stannite-type Cu2ZnGeS4 ([001] axis strained uniaxially by +1.6%) was studied in DFT (r2SCAN), where its mean atomic volume equals 18.6 Å3/atom.

Within DFT-PBEsol, intermetallic RhPtCu4 (P4/mmm) is found to have a mean atomic volume of 12.4 Å3/atom.

Within DFT (r2SCAN), Sr2Ca2SbBiO (I4mm) is found to have a mean atomic volume of 28.2 Å3/atom.

Within PET-MAD-S 1.6 (machine-learned potential), HfPtGe (P63mc) is found to have a mean atomic volume of 17.7 Å3/atom.

Within PET-MAD-S 1.6 (machine-learned potential), La2Sc2Ge2N (I4/mmm) is found to have a mean atomic volume of 22.0 Å3/atom.

Within r2SCAN+rVV10, HPbSeCl (C2/m) (+3% equibiaxial strain in (001)) is found to have a mean atomic volume of 24.7 Å3/atom.

Within r2SCAN+rVV10, intermetallic Cu3Sn (Immm) is found to have a mean atomic volume of 13.8 Å3/atom. Experiment gives Cu3Sn (Cmcm) a volume of 14.29 Å³/atom (293 K, diffraction).

Ag2ZnBr4 (I-4) was studied in r2SCAN+SOC, where its mean atomic volume equals 29.4 Å3/atom.

Within DFT (LDA), In2CdF4 (I4/mmm) (+1.2% biaxial strain in the (001) plane) is found to have a mean atomic volume of 15.9 Å3/atom.

wurtzite GaN (P63mc) (+1.2% uniaxial strain along [1-100]) was studied in PET-OMat-S (machine-learned potential), where its mean atomic volume equals 11.8 Å3/atom. Measurements on unstrained GaN (P63mc) find a volume of 11.52 Å³/atom (diffraction).

Within PET-OMAD-S (machine-learned potential), intermetallic Cs4Ba3SrBi4 (I-42m) is found to have a mean atomic volume of 52.2 Å3/atom.

Within vdW-DF3-opt2, intermetallic Sc5Ni3 (P4/mmm) is found to have a mean atomic volume of 17.8 Å3/atom.

BaPbSe2 (P4/mmm) was studied in PET-OMat-S (machine-learned potential), where its mean atomic volume equals 33.8 Å3/atom.

Cs2TaSCl5 (I4mm) was studied in PET-MAD-S 1.6+D3(BJ) (machine-learned potential), where its mean atomic volume equals 29.9 Å3/atom.

Within DFT-PBEsol, intermetallic MgWRh2 (P4/mmm) is found to have a mean atomic volume of 14.6 Å3/atom.

SrZn2GaGe (Fmm2) was studied in HSEsol, where its mean atomic volume equals 19.7 Å3/atom.

Within PET-OMAD-S (machine-learned potential), Ti2NbAl3 (Cmmm) is found to have a mean atomic volume of 16.0 Å3/atom.

Within r2SCAN+D3(BJ)-ATM+SOC, tantalum oxide (Ta2O5) (C2/m) (-1% equibiaxial strain in (100)) is found to have a mean atomic volume of 16.7 Å3/atom. When unstrained Ta2O5 (Pmmm) is measured, the volume is 12.73 Å³/atom (diffraction).

Within DFT (r2SCAN), mercury gallium bismuth selenide (HgGa4Bi4Se) (R3m) is found to have a mean atomic volume of 31.6 Å3/atom.

Within MACE-MPA-0 (machine-learned potential), C11b Cr2Al (I4/mmm) (-1.6% equibiaxial strain in (110)) is found to have a mean atomic volume of 12.5 Å3/atom.

Within DFT (LDA), ScZn3InO6 (R3m) (at 4 GPa) is found to have a mean atomic volume of 11.8 Å3/atom.

GeSi5 (P3m1) (at 1.5 GPa) was studied in Tersoff (force field), where its mean atomic volume equals 20.1 Å3/atom.

Ta2V3 (Fmmm) (at 12 GPa) was studied in r2SCAN+SOC, where its mean atomic volume equals 14.4 Å3/atom.

Ba2Au4ZnGaIn2 (C222) (+2% equibiaxial strain in (001)) was studied in r2SCAN+SOC, where its mean atomic volume equals 24.8 Å3/atom.

Within HSE12s, Al4SbBi3 (P-43m) is found to have a mean atomic volume of 31.2 Å3/atom.

Within DFT-PBEsol, chalcopyrite BeSiN2 (I-42d) (+1.5% equibiaxial strain in (100)) is found to have a mean atomic volume of 8.5 Å3/atom. As measured, unstrained BeSiN2 (Pna21) has a volume of 8.36 Å³/atom (diffraction).

cobalt silicide (CoSi) (Pnma) ([010] axis strained uniaxially by +1%) was studied in SevenNet-0 (machine-learned potential), where its mean atomic volume equals 11.8 Å3/atom.

Within r2SCAN+rVV10, Pb4CdSe2Te3 (R3m) is found to have a mean atomic volume of 30.6 Å3/atom.

Within DFT-PBEsol, SrFeN (P4/nmm) is found to have a mean atomic volume of 16.5 Å3/atom.

lithium potassium molybdenum oxide (LiKMoO4) (I-4) was studied in DFT (LDA), where its mean atomic volume equals 17.7 Å3/atom.

Within SevenNet-0 (machine-learned potential), tantalum ruthenium silicide (TaRu5Si4) (P4/mmm) (+1.5% equibiaxial strain in (110)) is found to have a mean atomic volume of 13.5 Å3/atom.

Within hybrid DFT (HSE06), intermetallic Sc3ZrCu2 (P4/mmm) is found to have a mean atomic volume of 19.6 Å3/atom.